According to DFT-PBEsol, CaLa2SnC (#123) has a volume of 26.3 Å³/atom.
At the DFT (r2SCAN) level, K3BO3 (#176) shows a volume of 23.5 Å³/atom.
In the lab, unstrained Fe3Ge (P63/mmc) shows a volume of 12.21 Å³/atom (diffraction). According to SevenNet-0 (machine-learned potential), Fe3Ge (Pm-3m) (-3% uniaxial strain along [111]) has a volume of 12.0 Å³/atom.
According to DFT (r2SCAN), CsRbLiInH6 (P3m1) (+0.8% biaxial strain in the (0001) plane) has a volume of 17.4 Å³/atom.
At the DFT (r2SCAN) level, BaMnSO (#11) (+1% biaxial strain in the (010) plane) shows a volume of 20.5 Å³/atom.
According to GFN1-xTB (tight binding), SnSi7 (#156) has a volume of 23.0 Å³/atom.
According to HSE03, YC (Cmcm) has a volume of 16.0 Å³/atom.
According to SevenNet-0 (machine-learned potential), perovskite SrFeO3 (-1.5% biaxial strain in the (110) plane) has a volume of 11.8 Å³/atom.